{"compound": "ilmenite-type MgGeO3", "space_group": "R-3", "system": "(0001) surface, 9.2 Å film", "method": "DFT (PBEsol)", "electron affinity (EA) [eV]": 2.01}
{"compound": "orthorhombic PbO", "space_group": "#31", "system": "atomically thin sheet, 1 layer", "method": "DFT (PBE)", "electron affinity (EA) [eV]": 2.29}
{"compound": "Al2PSb", "space_group": "P3m1", "system": "(11-20) surface, 8.2 Å film", "method": "HSE06@PBE", "electron affinity (EA) [eV]": 3.59}
{"compound": "rhombohedral ordered Mg₀.₅Zn₀.₅Se", "space_group": "#166", "system": "(10-10)-oriented surface, 6.6 Å film", "method": "revPBE+D3(BJ)", "electron affinity (EA) [eV]": 4.39}
{"compound": "rhombohedral InGaO₃", "space_group": "#148", "system": "(0001)-oriented surface, 19.1 Å film", "method": "DFT (PBEsol)", "electron affinity (EA) [eV]": 4.76}
{"compound": "InGaSe2", "space_group": "P-3m1", "system": "sheet, 1 layer", "method": "r2SCAN+D4", "remark": "doubtful", "electron affinity (EA) [eV]": 4.33}
{"compound": "WRe₂S₃Se₃", "system": "atomically thin sheet", "method": "DFT (PBE)", "remark": "doubtful", "electron affinity (EA) [eV]": 4.18}
{"compound": "alpha-Ga₂O₃", "system": "(0001)-oriented surface, 4.5 Å film", "method": "PBE+D3(BJ)", "electron affinity (EA) [eV]": 3.80, "measured": "Ga2O3 (C2/m): electron affinity = 4 eV (approximate)"}
{"compound": "rhombohedral MoSTe", "space_group": "#160", "system": "atomically thin sheet, 1 layer", "method": "rev-vdW-DF2", "remark": "doubtful", "electron affinity (EA) [eV]": 4.98}
{"compound": "tetragonal AlVO₄", "space_group": "#119", "system": "(1 0 0)-oriented surface, 3.7 Å film", "method": "DFT (PBE)", "electron affinity (EA) [eV]": 5.00}
{"compound": "SnBiSbS4", "system": "sheet", "method": "PBE0@PBE", "remark": "doubtful", "electron affinity (EA) [eV]": 4.71}
{"compound": "α-PbO2-type TiO₂", "system": "(0 1 0)-oriented surface, 5.6 Å film", "method": "r2SCAN meta-GGA", "electron affinity (EA) [eV]": 4.58, "measured": "TiO2 (phase not stated): electron affinity = 4.2 eV (approximate, solar cell photoanode)"}
{"compound": "monoclinic HfO₂", "system": "(0 1 0)-oriented surface, 10.4 Å film", "method": "PBE0@PBE", "electron affinity (EA) [eV]": 1.24, "measured": "HfO2 (phase not stated): electron affinity = 2.5 eV"}
{"compound": "SiSe2", "space_group": "I-42d", "system": "(110) surface, 10.0 Å film", "method": "DFT (PBE)", "electron affinity (EA) [eV]": 4.22}
{"compound": "rhombohedral BiSbTe₃", "space_group": "#160", "system": "atomically thin sheet, 1 layer", "method": "PBE+D3(BJ)", "remark": "doubtful", "electron affinity (EA) [eV]": 4.26}
{"compound": "orthorhombic BaAg₂TiSe₄", "space_group": "#23", "system": "(0 0 1)-oriented surface, 8.4 Å film", "method": "DFT-LDA", "electron affinity (EA) [eV]": 4.53}
{"compound": "ZrO₂", "system": "(100) thin film, about 8 Å thick, with Se for the outermost O", "method": "r2SCAN+rVV10", "remark": "doubtful: the cells may differ in a second way, such as a distortion that only some of them made, so their differences needn't come from the stated change", "electron affinity (EA) [eV]": 4.61}
{"compound": "monoclinic In₃Se₂S", "space_group": "#8", "system": "atomically thin sheet, 2 layers", "method": "r2SCAN+D3(BJ)", "remark": "doubtful", "electron affinity (EA) [eV]": 4.53}
{"compound": "GaAl4P5", "space_group": "I-4", "system": "(100) surface, 8.7 Å film", "method": "DFT (PBEsol)", "electron affinity (EA) [eV]": 4.83}
{"compound": "monoclinic ordered WSe₁.₅Te₀.₅", "space_group": "#12", "system": "atomically thin sheet, 1 layer", "method": "LAK", "remark": "doubtful", "electron affinity (EA) [eV]": 3.18}
{"compound": "tetragonal SrTiO₃", "system": "(1 0 0)-oriented surface, 8.2 Å film", "method": "DFT (PBEsol)", "electron affinity (EA) [eV]": 3.75, "measured": "SrTiO3 (perovskite, Pm-3m): electron affinity = 4.1 eV (single crystal)"}
{"compound": "BiP₂V₃C₆", "system": "atomically thin sheet", "method": "HSEsol", "remark": "doubtful", "electron affinity (EA) [eV]": 5.89}
{"compound": "rhombohedral GeBi₂S₂Te₂", "space_group": "#160", "system": "atomically thin sheet, 2 layers", "method": "DFT (PBE)", "remark": "doubtful", "electron affinity (EA) [eV]": 5.21}
{"compound": "SnSi3C4", "space_group": "P3m1", "system": "(11-20) surface, 8.0 Å film", "method": "DFT (PBEsol)", "electron affinity (EA) [eV]": 4.74}
{"compound": "rhombohedral ordered LiTa₀.₅Nb₀.₅O₃", "space_group": "#148", "system": "(11-20)-oriented surface, 7.8 Å film", "method": "DFT (PBE)", "remark": "doubtful: the cell's symmetry or starting geometry may have kept it from a lower structure", "electron affinity (EA) [eV]": 4.18}
{"compound": "trigonal ordered HgS₀.₅Te₀.₅", "space_group": "#156", "system": "(11-20)-oriented surface, 6.6 Å film", "method": "DFT (PBEsol)", "electron affinity (EA) [eV]": 4.28}
{"compound": "monoclinic ordered W₀.₅Mo₀.₅S₁.₅Se₀.₅", "space_group": "#8", "system": "atomically thin sheet, 2 layers", "method": "PBE+D3(BJ)", "remark": "doubtful", "electron affinity (EA) [eV]": 3.71}
{"compound": "Zn5SeTe4", "space_group": "I-4", "system": "(100) surface, 9.5 Å film", "method": "DFT (PBEsol)", "electron affinity (EA) [eV]": 3.90}
{"compound": "PbS", "system": "(001) thin film, about 15 Å thick", "method": "HSE06 hybrid DFT", "electron affinity (EA) [eV]": 3.27}
{"compound": "LiGaS2", "space_group": "I-42d", "system": "(110) surface, 6.0 Å film", "method": "DFT (PBE)", "electron affinity (EA) [eV]": 3.47}
{"compound": "Li3Sb", "space_group": "Fm-3m", "system": "(110) surface, 9.3 Å film", "method": "DFT (PBE)", "electron affinity (EA) [eV]": 2.87, "measured": "Li3Sb (hexagonal, P63/mmc): electron affinity = 2.9 eV (n-type)"}
{"compound": "MgCdZn2O4", "space_group": "Cm", "system": "(010) surface, 6.6 Å film", "method": "DFT (PBEsol)", "electron affinity (EA) [eV]": 4.45}